DFT results

## InGa5Te6 (space group Cm), 2D form, 1-layer
MACE-MPA-0 (machine-learned potential) results
remark: doubtful: it includes the strain energy of another functional's geometry
formation energy: -0.37 eV/atom

## C1b MnPtSb
GGA-PBE results
magnetization M: 1.34 Bohr magnetons per atom
measured: saturation moment per atom 1.38 μB

## KY2CuS4 (space group Cmcm), N at the S position (N_S) (next to 4 Y), 1 in every 16 substituted
GGA-PBEsol results
computed widest band gap in the vicinity of the Fermi level: 0.754 eV
computed ε(lowest unoccupied) − ε(highest occupied): 0.000 eV

## Ga3AlP4 (space group Amm2)
GFN1-xTB (tight binding) results
average volume per atom: 22.2 Å³/atom

## HfPtGe2 (space group Pmn21), (100) surface, 3.8 Å film
AM05 results
conduction band minimum below the vacuum level: 3.90 eV

## HfZrO4 (space group Pmmn), (100) surface, 5.4 Å film
HSE06@PBE results
computed electronic band gap: 4.43 eV

## defect chalcopyrite zinc thiogallate, neutral S self-interstitial (S_i), cell size N_atoms = 35
GGA-PBEsol results
largest displacement of a host atom: 1.210 angstrom

## PbGeSe2, sheet
HSE results
computed electronic band gap: 1.59 eV